compound; space group; system; functional; remark; volume per atom [Å³/atom]; measured
B1 ZrN; -; -; PBEsol; -; 11.8; volume 11.99 Å³/atom (diffraction)
CaH₂; Fm-3m, cubic; -; PET-OMAD-S (machine-learned potential); -; 12.7; CaH2 (Pnma): volume 12.25 Å³/atom (150 K, diffraction)
TaVWC₂; R3m, rhombohedral; -; PBE; -; 11.6; -
SrClF; F-43m, cubic; -; vdW-DF-C09; -; 22.4; SrClF (P4/nmm): volume 19.74 Å³/atom (diffraction)
B33 TiNi; Cmcm; -; PBEsol; -; 13.3; TiNi (P21/m): volume 13.69 Å³/atom (diffraction)
WMo₂; I4/mmm, tetragonal; -; PET-MAD-S 1.6 (machine-learned potential); -; 15.9; -
Ti₂NbTaN₄; Cmmm, orthorhombic; -; PET-MAD-S 1.6 (machine-learned potential); -; 10.2; -
B2 CuZn; -; at 12 GPa; PBEsol; -; 11.4; CuZn (Pm-3m) at ambient pressure: volume 12.77 Å³/atom (diffraction)
rutile SnO2; P42/mnm; -3% biaxial strain in the (001) plane; rigid-ion Morse (force field); -; 11.5; unstrained SnO2 (P42/mnm): volume 11.91 Å³/atom (diffraction)
K₃AuO; Pm-3m, cubic; at 4.5 GPa; r²SCAN; -; 24.7; K3AuO (Pm-3m) at ambient pressure: volume 28.78 Å³/atom (diffraction)
Bi-I; -; -; PET-OMat-S (machine-learned potential); -; 36.7; volume 35.39 Å³/atom (diffraction)
rutile MgF₂; P4₂/mnm, tetragonal; -; PBEsol; doubtful; 11.0; volume 10.87 Å³/atom (diffraction)
wurtzite ZnSe; P6₃mc, hexagonal; -; r²SCAN; -; 22.8; volume 22.39 Å³/atom (diffraction)
BAs; P-6m2, hexagonal; -; rev-vdW-DF2; -; 18.5; BAs (F-43m): volume 13.63 Å³/atom (diffraction)
Li₂CN₂; I4/mmm, tetragonal; -; PBEsol; -; 11.6; volume 11.78 Å³/atom (diffraction)
β-SiC; -; -3% uniaxial strain along [001]; Tersoff (force field); -; 10.2; unstrained SiC (F-43m): volume 10.35 Å³/atom (diffraction)
D022 NbAl₃; I4/mmm, tetragonal; -; r²SCAN; -; 15.8; -
HfZrN₂; P-6m2, hexagonal; -; r²SCAN; -; 11.8; -
BN; P-6m2, hexagonal; -; rev-vdW-DF2; -; 8.9; BN (F-43m): volume 5.91 Å³/atom (diffraction)
AlB2-type NbB₂; -; at 6 GPa; SevenNet-l3i5 (machine-learned potential); -; 9.2; -
Li; Im-3m, cubic; -; PBE; -; 20.3; volume 21.05 Å³/atom (20 K, diffraction)
PbFCl-type SrFI; -; -; PET-OMAD-S (machine-learned potential); -; 26.3; -
IrS₂; P4₂/mnm, tetragonal; -; r²SCAN; -; 17.6; IrS2 (Pnma): volume 16.54 Å³/atom (diffraction)
B1 CaS; -; -; PBE; -; 23.3; volume 23.03 Å³/atom (diffraction)